r2SCAN+U with independent particles and HSE06's gap, where absorption reaches 1 per μm run on orthorhombic LuFeO3, gap: HSE06, wavelength: 589, thickness: 500 finished: threshold energy hν for an absorption coefficient of 1 per micron = 3.72 eV
r2SCAN+U run on monoclinic Li2MoO3 (C2/m, no. 12) finished: mean atomic volume = 9 A^3/atom
r2SCAN+rVV10 run on RbIr4Sb2 (Cmmm) finished: crystal density = 11.60 g/cc, formation energy with respect to competing phases = 92 meV atom⁻¹, cohesion energy = 5.42 eV atom⁻¹, DOS at the Fermi level = 0.77 per eV per atom
HSE run on LiCaAlF6 (P42nm) finished: calculated smallest direct gap = 9.58 eV, crystal density = 2.89 g/cc, formation energy with respect to competing phases = 53 meV atom⁻¹; vs experiment: LiCaAlF6 (P-31c): optical gap = 10.7 eV (optical absorption edge); LiCaAlF6 (trigonal, P-31c): density = 2.99 g/cm³ (300 K)
HSE run on triclinic AgGa3Te5 (P1, no. 1) finished: calculated smallest direct gap = 1.54 eV, crystal density = 5.63 g/cc, formation energy with respect to competing phases = -3 meV atom⁻¹
r²SCAN run on silica sodalite (SiO2) finished: calculated smallest direct gap = 6.24 eV; vs experiment: SiO2 (P42/mnm): optical gap = 8.75 eV (single crystal, 290 K, optical absorption threshold)
r²SCAN run on ScO(OH) (Cmc21) finished: calculated smallest direct gap = 5.01 eV
HSE run on monoclinic Rb2(OH)Cl (P2_1/m, no. 11) finished: calculated smallest direct gap = 5.34 eV
r²SCAN run on monoclinic Na2(N3)F (C2/m, no. 12) finished: formation energy from the elements = -1.1 eV atom⁻¹
GGA-PBE run on costibite CoSbS (Pmn2_1, no. 31) finished: mean atomic volume = 17 A^3/atom; vs experiment: volume = 17.15 Å³/atom (diffraction)
r²SCAN run on LuPaIr2 (Cm) finished: crystal density = 16.11 g/cc, formation energy with respect to competing phases = 11 meV atom⁻¹, cohesion energy = 7.24 eV atom⁻¹, DOS at the Fermi level = 0.83 per eV per atom
GGA-PBE run on rhombohedral NdZnPO (R-3m, no. 166) finished: crystal density = 5.90 g/cc, formation energy with respect to competing phases = -73 meV atom⁻¹
r²SCAN run on Ta4BeB7 (C2) finished: mean atomic volume = 9 A^3/atom
r²SCAN run on orthorhombic FeVO4 (Cmcm, no. 63) finished: formation energy from the elements = -2.2 eV atom⁻¹; vs experiment: FeVO4 (P-1): formation enthalpy = -277.72 kcal/mol (298 K)
GGA-PBE run on MnHf(BO3)2 (R-3) finished: mean atomic volume = 11 A^3/atom
r²SCAN run on orthorhombic CrVSiN4 (Imma, no. 74) finished: bulk modulus B_0 = 288 GPa